[PET-OMAD-S (machine-learned potential)] antifluorite lithium selenide (remark: without LO-TO splitting): maximum zone-center phonon frequency (no LO-TO splitting) = 343 cm⁻¹
[GGA-PBEsol] tetragonal GaYN₂ in No. 115, +1.5% equibiaxial strain in (110), other strain components zero: effective mass of electrons = 0.21 m₀
[GGA-PBEsol] hexagonal niobium diboride: volume = 9.1 A^3/atom
[GGA-PBEsol] hexagonal LN (LiNbO₃) in No. 173 (remark: without LO-TO splitting): maximum zone-center phonon frequency (no LO-TO splitting) = 840 cm⁻¹ [measured: LiNbO3 (R-3): highest zone-centre phonon = 738 cm⁻¹ (powder, Raman scattering)]
[r²SCAN] trigonal NbHf₂CN₂ in No. 156: volume = 11.6 A^3/atom
[MACE-MPA-0 (machine-learned potential)] TiNb2 in P-3m1: incompressibility = 140 GPa
[GGA-PBEsol] trigonal AlSc₂N₃ in No. 156: computed band gap E_g = 2.60 eV
[PET-OMat-S (machine-learned potential)] magnesia (MgO): volume = 9.6 A^3/atom [measured: volume = 9.35 Å³/atom (300 K, diffraction)]
[r²SCAN] β-brass (ZnCu) in No. 221: electron-phonon coupling constant λ = 0.300, electron mean free path (EMFP) at 300 K = 18.50 nm
[GGA-PBEsol] YRu3B2 in P6/mmm: lattice parameter a = 5.452 Å, c-axis lattice parameter = 2.996 Å, D_calc = 8.909 g cm⁻³, mean nearest-neighbour (NN) spacing = 2.310 Å, average distance from Y to its 20 nearest neighbors = 3.110 Å [measured: a = 5.471 Å (hexagonal CeCo3B2 type)]
[r²SCAN] tetragonal VLuS₄ in No. 141: formation energy per atom = -1.37 eV/atom
[GGA-PBE] α-tin, at 0.5 GPa: volume = 36.4 A^3/atom [measured: Sn (Fd-3m) at ambient pressure: volume = 34.19 Å³/atom (diffraction)]
[rSCAN] WGeSi in I4mm: formation energy per atom = -0.06 eV/atom
[GW (G0W0@PBE)] half-Heusler NiYSb, at 1 GPa: computed band gap E_g = 0.89 eV
[PBEsol on HSE06 bands+SOC] trigonal Al₂InN₃ in No. 164: spherically averaged electron mobility μ_n (300 K) = 475.7 cm² V⁻¹ s⁻¹, basal-plane component of the electron mobility tensor at 300 K = 454.6 cm² V⁻¹ s⁻¹, c-axis electron mobility μ_n (300 K) = 518.0 cm² V⁻¹ s⁻¹, directionally averaged hole mobility at 300 K = 45.38 cm² V⁻¹ s⁻¹, mobility of holes parallel to the basal plane at T = 300 K = 29.53 cm² V⁻¹ s⁻¹, hole mobility μ_h along [001] at 300 K = 77.06 cm² V⁻¹ s⁻¹
[GGA-PBEsol] HgCdSe2 in R3m: Voigt–Reuss–Hill shear modulus = 14.72 GPa, Young's modulus E in the Hill approximation = 40.33 GPa, c11 = 77.11 GPa, c12 = 42.25 GPa, c13 = 36.90 GPa, c33 = 80.56 GPa
[GGA-PBEsol] hexagonal diamond silicon in No. 194, at 4 GPa: computed smallest direct gap = 1.079 eV [measured: Si (diamond, Fd-3m) at ambient pressure: smallest direct gap = 3.3 eV (300 K)]
[GGA-PBEsol] wurtzite InN in P63mc, at 1.5 GPa: Voigt–Reuss–Hill shear modulus = 53.39 GPa, Young's modulus E in the Hill approximation = 142.3 GPa, c11 = 220.3 GPa, c12 = 113.9 GPa, c13 = 95.19 GPa, c33 = 228.3 GPa [measured: InN (P63mc): C11 = 225 GPa (film, grazing-incidence inelastic x-ray scattering), C13 = 108 GPa (film, grazing-incidence inelastic x-ray scattering), C33 = 265 GPa (film, grazing-incidence inelastic x-ray scattering); InN (wurtzite, P63mc) at ambient pressure: C12 = 104 GPa (300 K)]
[PBE0@PBE] rocksalt calcium sulphide, +1.6% equibiaxial strain in (111), other strain components zero: computed band gap E_g = 4.21 eV [measured: unstrained CaS (Fm-3m): band gap = 4.5 eV]
[HSE] BAl2As3 in I-4m2: computed band gap E_g = 1.50 eV
[r²SCAN] hexagonal CuIr₃ in No. 187: DOS within ~0.2 eV of E_F = 1.049 states/eV per atom, average electron speed at the Fermi level = 4.176 10⁵ m/s, Voigt–Reuss–Hill shear modulus = 130.0 GPa, Young's modulus E in the Hill approximation = 341.5 GPa, c11 = 554.2 GPa, c12 = 200.3 GPa
[GGA-PBE] B2 RuAl in Pm-3m, +3% shear strain between [110] and [001]: DOS within ~0.2 eV of E_F = 0.811 states/eV per atom, average electron speed at the Fermi level = 5.431 10⁵ m/s, Drude ħω_p (rms average over x, y and z) = 7.667 eV, direction-averaged ρλ = 5.656 10⁻¹⁶ Ω m², E_strain = 4.799 meV/atom, stress in shear = 3.785 GPa
[GW (G0W0@PBE)] cubic boron antimonide: computed smallest direct gap = 3.321 eV
[PET-OMat-S (machine-learned potential)] tetragonal Zn₂MgS₂Se in No. 119 (remark: without LO-TO splitting): maximum zone-center phonon frequency (no LO-TO splitting) = 350 cm⁻¹
[PET-OMAD-S (machine-learned potential)] full-Heusler GaPd₂Hf: Voigt–Reuss–Hill shear modulus = 14.94 GPa, Young's modulus E in the Hill approximation = 43.45 GPa, c11 = 168.9 GPa, c12 = 153.1 GPa, c44 = 22.84 GPa, ν_VRH = 0.454
[GGA-PBEsol] cubic SrF2 in Fm-3m, +0.75% biaxial strain in the (110) plane (remark: doubtful): orientationally averaged effective hole mass (harmonic average) = 2.125 m₀
[r²SCAN] trigonal MoTiGe in No. 156: c44 = 44.88 GPa, Drude ħω_p (rms average over x, y and z) = 3.208 eV, ab-plane unscreened plasma frequency = 3.073 eV, intraband plasma energy for polarisation parallel to the c axis = 3.463 eV, direction-averaged ρλ = 18.76 10⁻¹⁶ Ω m², in-plane ρλ product = 17.77 10⁻¹⁶ Ω m²
[GGA-PBEsol] AuCu3-type Sn₃Y in No. 221: intrinsic resistivity at 300 K = 21.2 μΩ·cm
[PET-MAD-S 1.6 (machine-learned potential)] trigonal Mg₂SrN₂ in No. 164: direction-averaged lattice contribution to the thermal conductivity at 300 K = 10.09 W/m·K, κ_lat ⊥ c at 300 K = 11.05 W/m·K, phonon thermal conductivity along the c-axis at 300 K = 8.172 W/m·K, average κ_L at 300 K (isotopically pure) = 10.24 W/m·K
[optB88-vdW] NaMgGe in P4/nmm (remark: doubtful): DOS within ~0.2 eV of E_F = 0.472 states/eV per atom
[PET-OMat-S+D3(BJ) (machine-learned potential)] zinc-blende CdTe in F-43m, +1% biaxial strain in the (001) plane: E_strain = 0.529 meV/atom, direction-averaged in-plane stress σ_ip (positive for tension) = 0.277 GPa
[PBE+SOC] rocksalt scandium antimonide: DOS within ~0.2 eV of E_F = 0.183 states/eV per atom, average electron speed at the Fermi level = 6.483 10⁵ m/s